DFT results

CHGNet 0.3.0 (machine-learned potential) run on Li2MoNaO4 (space group P-42c) (remark: doubtful: it relaxed to a cell whose proportions differ from the given one's by over 8%) finished: highest Gamma-point phonon wavenumber of the calculated cell = 1237 1/cm
PBEsol+U+SOC run on O2Pu2Se (space group P-3m1) finished: magnetic moment = 1.86 μ_B/atom
TASK run on trifluoroiodomethane (CIF3) (space group Cmc2_1), -1.5% equibiaxial strain in (010) finished: theoretical lowest direct band-gap energy E_dir = 4.455 eV
AM05 run on As2In5N2P (space group Imm2) finished: theoretical E_g = 0.00 eV
PET-MAD-S 1.6 (machine-learned potential) run on ordered AlTe0.5Se0.5 (space group Ima2) (remark: doubtful: it relaxed to a cell whose proportions differ from the given one's by over 8%) finished: highest Gamma-point phonon wavenumber of the calculated cell = 407.1 1/cm
SevenNet-0+D3(BJ) (machine-learned potential) run on AgH4C2N3Te2 (space group P2_1/c) (remark: doubtful: it relaxed to a cell whose proportions differ from the given one's by over 8%) finished: lowest optical phonon frequency at Γ (imaginary shown as negative) = 18.66 1/cm
r²SCAN run on CrMoO6 (space group P4/mmm) finished: unit-cell parameter a = 3.716 angstrom, lattice parameter c = 7.370 angstrom, crystal density = 3.981 g/cc, mean nearest-neighbor separation = 1.833 angstrom
r²SCAN run on Ta2NbW8 (space group C2/m), at 3 GPa finished: mean atomic volume = 16.3 A^3/atom
r2SCAN+SOC run on Al2C2Ta (space group Immm) finished: mean atomic volume = 11.8 A^3/atom
BEEF-vdW run on CrSi (space group P213), +1.5% biaxial strain in the (111) plane (remark: doubtful: the average over energy may be far from the value at the Fermi level itself, and can even change the other way) finished: D(E) averaged from about 0.2 eV below to about 0.2 eV above E_F = 1.124 states/eV per atom
HSE run on ordered W0.625Mo0.375 (space group P4/mmm) finished: mean atomic volume = 15.7 A^3/atom
GGA-PBEsol run on CrN4Nb3 (space group R-3m) finished: crystal density = 8.047 g/cc, mean nearest-neighbor separation = 2.136 angstrom, unit-cell parameter a = 3.061 angstrom, lattice parameter c = 29.51 angstrom, ⟨d_NN⟩ (Nb site, 6-fold coordination) = 2.182 angstrom
r²SCAN run on L12 Cu3Pd, uniaxially strained by -3% along [111] finished: mean atomic volume = 12.3 A^3/atom; vs measured: unstrained Cu3Pd (Pm-3m): volume = 12.56 Å³/atom (diffraction)
PET-OMAD-S (machine-learned potential) run on Al3Cu3Ir2 (space group P3m1) finished: G_Hill = 28.01 GPa, Young's modulus E in the Hill approximation = 79.07 GPa, elastic tensor component C11 = 235.8 GPa, elastic tensor component C12 = 115.3 GPa, elastic tensor component C13 = 138.0 GPa, elastic tensor component C33 = 143.3 GPa
GGA-PBEsol run on Pd6SbSc (space group P4/mmm), -1.2% equibiaxial strain in (100) finished: theoretical E_g = 0.00 eV
GGA-PBEsol run on Al2BaO6Ti (space group R3), R3-ordered, unlike-pair fraction 67% finished: mean atomic volume = 13.4 A^3/atom